PrNi5Sn (P63/mmc): calculated and measured properties

### Lattice constant a
| source | value | notes |
|---|---|---|
| PBE | 4.93 Å | calculated |
| measured | 4.909 Å | 1.5 K, neutron powder diffraction |
| measured | 4.925 Å | CeNi5Sn type |
| measured | 4.911 Å | 76 K, neutron powder diffraction |

### Lattice constant c
| source | value | notes |
|---|---|---|
| PBE | 19.75 Å | calculated |
| measured | 19.746 Å | 76 K, neutron powder diffraction |
| measured | 19.743 Å | 1.5 K, neutron powder diffraction |
| measured | 19.84 Å | CeNi5Sn type |